A (110) slab of Fe3Co2Pt4Ni intermetallic (Pmm2) (6.4 Å thin film) was studied in HSE12s, where its DOS within ~0.2 eV of EF equals 0.288 states/eV per atom, its spin polarisation of the electronic states near the Fermi level equals -8.70 % and its maximum site-projected spin moment equals 3.671 μB.
Within PBEsol, a slab model of the (010) surface of BaSr2Ga2Si2 (barium strontium gallium silicide) (film thickness ~12 Å, plane indexed on the ordered lattice, Na replacing the outermost Ba atoms) is found to have a DOS within ~0.2 eV of EF of 0.476 states/eV per atom.
Ti3InN (C2/m) was studied in PBEsol, where its DOS within ~0.2 eV of EF equals 0.668 states/eV per atom, its GH equals 71.04 GPa, its E_VRH equals 182.9 GPa, its Poisson's ratio (Voigt–Reuss–Hill average) equals 0.287, its speed of sound (longitudinal, polycrystalline) equals 6.212 km s⁻¹ and its transverse acoustic velocity vT in polycrystalline form equals 3.393 km s⁻¹.
Rh2CoSb (I4/mmm) was studied in SCAN+rVV10, where its DOS within ~0.2 eV of EF equals 0.306 states/eV per atom, its average Fermi velocity equals 6.486 10⁵ m/s, its spin polarisation of the electronic states near the Fermi level equals 5.11 % and its maximum site-projected spin moment equals 2.001 μB. In experiments on Rh2CoSb (I4/mmm), the ordered moment is 2.24 μB (tetragonal D022 Heusler, single crystal, for Co, 10 K, single-crystal neutron diffraction).